DFT results

| Formula | Symmetry | Case | experimental value | Functional | Result |
|---|---|---|---|---|---|
| CdI2-type hafnium diselenide | - | +3% biaxial strain in the (0001) plane | unstrained HfSe2 (1T, P-3m1): smallest direct gap = 2.02 eV (reflectivity) | HSE06@PBE | theoretical smallest direct gap 2.098 eV |
| MnFeCo2Ni4 intermetallic | Pmm2, No. 25 | - | - | GGA-PBEsol | longest distance from Mn to its first shell of neighbours 2.495 Å |